[DFT-LDA] Ca₃Ga₂O₆ in I4/mmm, no. 139: volume = 12 Å³ per atom
[r2SCAN meta-GGA] Nb in R-3m: volume = 19 Å³ per atom; vs measured: Nb (Im-3m): volume = 18.56 Å³/atom (diffraction)
[r²SCAN+SOC] MgLa₃N in Pmmm, no. 47, -3% biaxial strain in the (010) plane, other dimensions held: density of states within about 0.2 eV of the Fermi level = 0.947 states/eV per atom, energy relative to the unstrained cell = 15.13 meV/atom, mean in-plane stress, positive in tension = -2.952 GPa
[MS-PBEl] Y3PdAg2 in P4/mmm, on the lattice of Y3PdZn2: calculated band gap = 0.0 eV
[PET-OMAD-S+D3(BJ) (machine-learned potential)] Ag2HgGeTe2S2 in C2: volume = 25 Å³ per atom
[OFR2] Y₂BiO₂ in I4/mmm, no. 139, +3.6% uniaxial strain along [100]: density of states within about 0.2 eV of the Fermi level = 0.133 states/eV per atom
[AM05] Cu₄Al₃ in R3, no. 146 (remark: doubtful: it includes the strain energy of another functional's geometry): formation energy = -0.1 eV per atom
[HSE06 hybrid DFT] Rb₂VBr₅ in I4mm, no. 107, -2.4% uniaxial strain along [001], other dimensions held: largest spin moment on one atom = 1.993 μB
[DFT-LDA] CHF₃ in P6₃, no. 173, at 3 GPa: calculated smallest direct gap = 9.819 eV
[r²SCAN+D3(BJ)] HfZr2S2Te4 in Cm, -2.4% biaxial strain in the (001) plane: density of states within about 0.2 eV of the Fermi level = 0.215 states/eV per atom, energy relative to the unstrained cell = 11.02 meV/atom, mean in-plane stress, positive in tension = -2.542 GPa
[GGA-PBEsol] Au₇Ni₂ in P-31m, no. 162, -0.5% uniaxial strain along [1-100]: density of states within about 0.2 eV of the Fermi level = 0.611 states/eV per atom, energy relative to the unstrained cell = 0.129 meV/atom, uniaxial stress, positive in tension = -0.501 GPa
[HSE06 hybrid DFT] tetragonal YNbO₄, -2% biaxial strain in the (001) plane: onset of strong absorption (10 per μm) = 5.955 eV, reflectance at 589 nm = 12.81 %, refractive index at 589 nm = 2.115, extinction coefficient at 589 nm = 0.000, refractive index at 193 nm = 3.016, extinction coefficient at 193 nm = 0.710
[optB88-vdW] LaNi₂S₄ in I4₁/a, no. 88, spins alternating (110) planes (remark: doubtful: it includes the strain energy of another functional's geometry): energy relative to the ferromagnetic start = 13.75 meV per Ni atom
[GGA-PBEsol] Pb₂Cd₂STe₃ in C2/m, no. 12: volume = 28 Å³ per atom
[r2SCAN meta-GGA] V₅CrFe₄ in P4/mmm, no. 123 (remark: doubtful): longitudinal speed of sound in a polycrystal = 5.919 km/s, transverse speed of sound in a polycrystal = 3.762 km/s, elastic Debye temperature = 526.5 K
[BEEF-vdW] Mg3Hg4Se2Te5 in R3m, -0.8% uniaxial strain along [0001]: volume = 34 Å³ per atom
[r2SCAN meta-GGA] FeB-type HfSi in Pnma: bulk modulus = 159 GPa
[MS2] ScPd₂Li in Fm-3m, no. 225: calculated band gap = 0.0 eV
[DFT-LDA] TaPt7 in Fm-3m: density of states within about 0.2 eV of the Fermi level = 0.928 states/eV per atom
[MS1] PtNi₃O₆ in R3, no. 146 (remark: not the ground state; doubtful: the gap is so narrow that the bands may be inverted): hole mass (harmonic mean over directions) = 0.796 m_e
[HSE06 hybrid DFT] Ga₂AlAs₃ in Cmc2₁, no. 36, -0.5% uniaxial strain along [100]: longest distance from As to its first shell of neighbours = 2.466 Å, mean transverse strain = 0.128 %
[GGA-PBEsol] Ca₄FeNi₂C₅ in C2/m, no. 12, -1.5% biaxial strain in the (001) plane (remark: not the ground state): lattice constant a = 10.82 Å, lattice constant b = 3.678 Å, lattice constant c = 9.832 Å, density = 3.606 g/cm³, mean distance to the nearest neighbour = 1.875 Å, shortest distance from Ca to its first shell of neighbours = 2.507 Å
[r2SCAN meta-GGA] Sr₂AgMg in P2₁/m, no. 11: density = 3.588 g/cm³, mean distance to the nearest neighbour = 3.149 Å, lattice constant a = 6.720 Å, lattice constant b = 4.715 Å, lattice constant c = 9.517 Å, β of the conventional cell = 109.3 °
[GGA-PBEsol] Mn2FeAl3 in P4/mmm, -2% biaxial strain in the (001) plane: magnetic moment = 0.0 μB per atom